Zn$_{2}$AgLa (Pnma) by r2SCAN+SOC (remark: doubtful: it includes the strain energy of another functional's geometry) -> ΔH$_{f}$ -0.3 eV/atom
GaAl2N3 (P31m) by SevenNet-l3i5 (machine-learned potential) -> ΔH$_{f}$ -1.1 eV/atom
Zn$_{4}$La$_{2}$Ge$_{2}$CN (C2/m) by r2SCAN -> atomic volume 17 Å³/atom
Ir$_{2}$SrGe$_{2}$ (I4/mmm), platinum atom occupying an iridium lattice site, on 1 of 10 sublattice sites by r2SCAN-L -> average DOS within approximately ±0.4 eV of the Fermi level 0.295 states/eV per atom
RbUAuTe3 (Cmcm) by HISS -> largest local magnetic moment (spin contribution) 2.026 μ_B
Ni$_{2}$ZrSi$_{2}$ (I4/mmm), indium atom occupying a nickel lattice site, on 1 of 10 sublattice sites by HSE06 -> ΔE$_{sub}$ 2.6 eV
Ba3MgFe2O9 (P-3m1), Ru substituting for Fe, 1 in 6 by AM05+U (remark: doubtful) -> total spin magnetic moment of the cell 0.149 μ_B, largest local magnetic moment (spin contribution) 2.953 μ_B
InAg$_{3}$Ca (I4mm), (100)-oriented surface, slab thickness = 6.2 Å by PBEsol -> γ$_{surf}$ 0.9 J/m^2
PtNiTi$_{4}$ (P4/mmm) by PET-OMat-S (machine-learned potential) -> elastic stiffness constant C$_{44}$ 78.20 GPa, ν$_{VRH}$ 0.333, longitudinal wave speed c$_{L}$ in a polycrystal 5.204 km/s, speed of sound (shear waves, polycrystal) 2.605 km/s, Debye temperature from elastic constants 349.8 K
CuGe (P6$_{3}$/mmc), (11$\bar{2}$0)-oriented surface, slab thickness = 11.3 Å by LDA -> vacuum work function 4.7 eV
CoSb2F12 (P-1) by PBEsol+DMFT -> largest local d moment surviving at long times in the paramagnet 2.930 μ_B, maximum equal-time d-shell moment 2.943 μ_B
Nb$_{3}$Se$_{12}$I (P4/mnc) by PET-OMat-S (machine-learned potential) -> atomic volume 29 Å³/atom; vs experiment: volume 26.91 Å³/atom (diffraction)
MgCd3Zn2S6, (10-10) film, about 12 Å thick ({11-20} on the underlying hexagonal axes) by PBEsol -> length of lattice vector a 6.534 angstrom, lattice parameter b 6.899 angstrom, average nearest-neighbor distance ⟨d$_{NN}$⟩ 2.360 angstrom, thickness d from the bottommost to the topmost atom 10.51 angstrom
ordered Cd$_{0.75}$Zn$_{0.25}$Se$_{0.75}$Te$_{0.25}$ (Pm) by HSE06 -> calculated largest gap near E$_{F}$ 1.542 eV, calculated energy of the lowest unoccupied state relative to the highest occupied state 1.542 eV
Al$_{2}$Ga$_{3}$SbN$_{3}$As$_{3}$ (P31m), (10$\bar{1}$0)-oriented surface, slab thickness = 10.3 Å by PBEsol -> CBM depth below vacuum 4.2 eV
TiTaO4 (P2/c), (001) surface, 10.0 Å film by v2-sregTM -> CBM depth below vacuum 3.7 eV
In$_{2}$Zn$_{3}$Ge$_{3}$N$_{8}$ (Cmm2), neutral indium-site vacancy (site 2 of 2), 32-atom host supercell, chemical potentials taken from the elemental phases by r2SCAN -> defect formation enthalpy ΔH$_{f}$ 4.1 eV
AlCsSe$_{2}$ (Ama2), (110)-oriented surface, slab thickness = 11.0 Å by r2SCAN -> calculated minimum direct energy gap 2.801 eV
Na2InGaSe4 (I-4), (100) surface, 10.1 Å film by HSEsol -> calculated minimum direct energy gap 2.455 eV
Na5InO4 (Pmmn), (010) surface, 11.4 Å film by HSE06 -> γ$_{surf}$ 0.7 J/m^2
Ni2PTe2 (P63/mmc), Al substituting for Ni, 1 in 12 by rVV10 -> average DOS within approximately ±0.4 eV of the Fermi level 0.583 states/eV per atom
perovskite calcium ferrate(IV) (Pnma), neutral oxygen-site vacancy (4-fold site), supercell size: 40 atoms by PBEsol+DMFT -> largest local d moment surviving at long times in the paramagnet 4.235 μ_B, maximum equal-time d-shell moment 4.324 μ_B
Hf2Nb2Se3STe4 (P1) by LDA -> calculated band gap 0.0 eV
Al$_{2}$CoLaMg (P4/mmm), neutral aluminum-site vacancy, 30-atom host supercell, chemical potentials taken from the elemental phases by PET-MAD-S 1.6 (machine-learned potential) -> defect formation enthalpy ΔH$_{f}$ 2.2 eV